First-principles data

According to r2SCAN, AlCu₃ [I4/mmm] has a lattice constant a of 3.618 Å, a lattice constant c of 7.365 Å, a density of 7.497 g/cm³ and a mean distance to the nearest neighbour of 2.558 Å.
At the r2SCAN level, ordered Hg₀.₅Zn₀.₅SnSb₂ [I-4] shows a lattice constant a of 6.428 Å, a lattice constant c of 12.86 Å, a density of 6.191 g/cm³, a mean distance to the nearest neighbour of 2.722 Å, a shortest distance from Hg to its first shell of neighbours of 2.802 Å and a longest distance from Hg to its first shell of neighbours of 2.802 Å.
According to r2SCAN, CaLaAuGa [F-43m] has a lattice constant a of 7.422 Å, a density of 7.241 g/cm³ and a mean distance to the nearest neighbour of 3.214 Å.
At the r2SCAN level, Co₃Si [P6₃/mmc] (-1.2% [0001] uniaxial strain) shows a lattice constant a of 4.906 Å, a lattice constant c of 3.862 Å, a density of 8.452 g/cm³, a mean distance to the nearest neighbour of 2.395 Å, a shortest distance from Co to its first shell of neighbours of 2.394 Å and a longest distance from Co to its first shell of neighbours of 2.454 Å. In experiments on unstrained Co3Si (P63/mmc), a = 4.98, c = 4.07 Å (powder).
According to r2SCAN, Zn₂Ca [Imma] has a lattice constant a of 4.540 Å, a lattice constant b of 7.321 Å, a lattice constant c of 7.443 Å, a density of 4.587 g/cm³ and a mean distance to the nearest neighbour of 2.770 Å. Experiment gives Zn2Ca (Imma) a = 4.591, b = 7.337, c = 7.667 Å (on the paper's own axes).
At the r2SCAN level, Al₂GaN₃ [I4/mmm] (-0.8% (001) biaxial strain) shows a lattice constant a of 2.877 Å, a lattice constant c of 12.41 Å, a density of 5.357 g/cm³, a mean distance to the nearest neighbour of 2.023 Å, a shortest distance from Al to its first shell of neighbours of 2.017 Å and a longest distance from Al to its first shell of neighbours of 2.083 Å.
According to r2SCAN, PbSi₃Ge₄ [R3m] (-0.75% (0001) biaxial strain) has a lattice constant a of 4.008 Å, a lattice constant c of 40.28 Å, a density of 5.173 g/cm³, a mean distance to the nearest neighbour of 2.430 Å, a shortest distance from Si to its first shell of neighbours of 2.374 Å and a longest distance from Si to its first shell of neighbours of 2.440 Å.
According to r2SCAN, bcc potassium metal has a lattice constant a of 5.346 Å, a density of 0.850 g/cm³, a mean distance to the nearest neighbour of 4.630 Å, a shortest distance from K to its first shell of neighbours of 4.630 Å and a longest distance from K to its first shell of neighbours of 4.630 Å. Measurements on it find a = 5.334 Å (bcc) and a density of 860 kg/m³ (at STP).
According to r²SCAN+D3(BJ), GeBiTe₂Se [C2] (+1% (001) biaxial strain) has a lattice constant a of 7.282 Å, a lattice constant b of 12.51 Å, a lattice constant c of 7.178 Å, a density of 6.256 g/cm³, a mean distance to the nearest neighbour of 2.592 Å and a shortest distance from Ge to its first shell of neighbours of 2.384 Å.
According to r2SCAN, ordered Mg₀.₄Hg₀.₆Se₀.₆Te₀.₄ [R3m] (+3% (0001) biaxial strain) has a lattice constant a of 4.579 Å, a lattice constant c of 52.55 Å, a density of 5.965 g/cm³, a mean distance to the nearest neighbour of 2.687 Å, a shortest distance from Se to its first shell of neighbours of 2.571 Å and a longest distance from Se to its first shell of neighbours of 2.752 Å.
According to r2SCAN, Na3AgO2 [Ibam] has a lattice constant a of 5.432 Å, a lattice constant b of 10.84 Å, a lattice constant c of 5.882 Å, a density of 4.004 g/cm³ and a mean distance to the nearest neighbour of 2.230 Å. As measured, it has a = 5.463, b = 10.926, c = 5.926 Å (diffraction, on the paper's own axes).
According to r2SCAN, Al₃Zn [Cmmm] has a lattice constant a of 5.593 Å, a lattice constant b of 7.997 Å, a lattice constant c of 2.797 Å, a density of 3.884 g/cm³ and a mean distance to the nearest neighbour of 2.796 Å.